Computed values

With RPBE, we obtain for NbTaC (P3m1, no. 156) (biaxial ε∥ = +4.5%, (101̄0) plane) a calculated band gap of 0.00 eV.
Calculations on PbMnSe2 (I41/amd) with SevenNet-0 (machine-learned potential) yield a shear modulus (VRH average) of 25.98 GPa, an isotropic Young's modulus in the Voigt–Reuss–Hill (VRH) scheme of 69.02 GPa, a VRH Poisson's ratio of 0.329, a vL (polycrystal) of 3.800 km/s, a polycrystalline shear wave velocity of 1.920 km/s and a Debye temperature from elastic constants of 219.9 K.
Calculations on WNb₆C₂P₅ (P3m1, no. 156) with PBEsol yield a near-Fermi-level density of states (DOS, window half-width ≈ 0.4 eV) of 0.373 states/eV per atom.
Calculations on Zr₂GeSiO₈ (C2, no. 5) with MACE-MPA-0 (machine-learned potential) yield a formation energy of -2.79 eV atom⁻¹.
With PBE+U, we obtain for AlPtGd (Pnma, no. 62) a formation energy of -1.09 eV atom⁻¹.
With PBEsol, we obtain for InOsBa₂O₆ (Fm3̄m, no. 225) (remark: not the ground state) a bulk elastic modulus of 159 GPa.
With rev-vdW-DF2, we obtain for orthorhombic GeS a crystallographic density Dx of 4.155 g cm⁻³, a mean nearest-neighbour (NN) spacing of 2.458 angstrom, a cell parameter a of 10.60 angstrom, a lattice parameter b of 3.687 angstrom, a c of 4.281 angstrom and an avg. NN distance at the S site (3 neighbors) of 2.464 angstrom. Measurements on it find a density of 4.24 g/cm³ (orthorhombic) and a = 10.44, b = 3.65, c = 4.3 Å (diffraction, on the paper's own axes).
With PBE, we obtain for Si2N2O (Cmc21) (-2% biaxial strain in the (001) plane) a strain-induced change in total energy of 7.911 meV atom⁻¹ and an average in-plane stress (tensile positive) of -5.245 GPa.
Calculations on CoNi3Ge2Si2 (Pm) (+1.5% biaxial strain in the (001) plane) with PBEsol yield a near-Fermi-level density of states (DOS, window half-width ≈ 0.2 eV) of 0.295 states/eV per atom, a strain-induced change in total energy of 4.815 meV atom⁻¹ and an average in-plane stress (tensile positive) of 4.040 GPa.
With PBEsol, we obtain for a 2D sheet of BiSbSe₂Te (-1% equibiaxial in-plane strain) (remark: without LO-TO splitting) a top zone-centre optical mode of 194 cm⁻¹.
With LDA, we obtain for SnSe (P6₃/mmc, no. 194) a wavenumber of the lowest-lying optical phonon at the Brillouin zone centre (negative if imaginary) of -63.30 cm⁻¹.
With MACE-MPA-0 (machine-learned potential), we obtain for Al₂CoRu (Fm3̄m, no. 225) a wavenumber of the lowest-lying optical phonon at the Brillouin zone centre (negative if imaginary) of 219.6 cm⁻¹.
Calculations on ordered Ga₀.₅Al₀.₅N (Pmn2₁, no. 31) ((001) plane strained biaxially by +1.6%, remaining dimensions unchanged) with HSE06@PBE yield a calculated band gap of 3.81 eV.
With PBEsol, we obtain for WTiCP (R3m, no. 160) (biaxial ε∥ = +2.4%, (101̄0) plane) a cell parameter a of 3.115 angstrom, a c of 17.99 angstrom, a crystallographic density Dx of 8.880 g cm⁻³, a mean nearest-neighbour (NN) spacing of 2.209 angstrom, a shortest center-to-vertex distance in the Ti coordination polyhedron of 2.088 angstrom and a longest Ti bond length in the first coordination shell of 2.121 angstrom.
Calculations on InYN₂ (R3̄m, no. 166) with PBEsol yield a harmonic mean of the directional hole effective masses of 0.432 m₀.
Calculations on MgGeN2 (P3m1) (+1.6% uniaxial strain along [0001], other dimensions held) with PBE yield a mean nearest-neighbour (NN) spacing of 1.905 angstrom.
Calculations on ordered W₀.₅Mo₀.₅O₃ (Cmm2, no. 35) (ε_[001] = -3%, uniaxial) with r²SCAN yield a strain-induced change in total energy of 3.238 meV atom⁻¹ and a uniaxial tensile stress (negative in compression) of -1.998 GPa.
With PET-OMat-S (machine-learned potential), we obtain for Cd2WGeO6 (R3) a wavenumber of the lowest-lying optical phonon at the Brillouin zone centre (negative if imaginary) of 70.33 cm⁻¹.
With PBE, we obtain for B₄NP₃ (R3m, no. 160) (remark: doubtful) a me* of 0.33 m₀.
With PBEsol, we obtain for PtSnTe₄ (P2/m, no. 10) a cell parameter a of 5.395 angstrom, a lattice parameter b of 4.131 angstrom, a c of 7.256 angstrom, a crystallographic density Dx of 8.464 g cm⁻³, a mean nearest-neighbour (NN) spacing of 2.762 angstrom and a cell angle beta (conventional cell) of 90.69 °.
With PET-OMat-S (machine-learned potential), we obtain for Sn₂Ag₃Ni₃ (Pm, no. 6) a bulk elastic modulus of 99 GPa.
With r²SCAN, we obtain for TiSi₂GeO₈ (P1̄, no. 2) a calculated band gap of 2.21 eV.
With MS2, we obtain for CoRuSi₄ (R3̄m, no. 166) a near-Fermi-level density of states (DOS, window half-width ≈ 0.2 eV) of 0.341 states/eV per atom.
Calculations on ordered Mg₀.₁₂₅Zn₀.₈₇₅O (Pm, no. 6) with PET-OMat-S (machine-learned potential) yield a cell volume per atom of 12.4 Å^3/atom.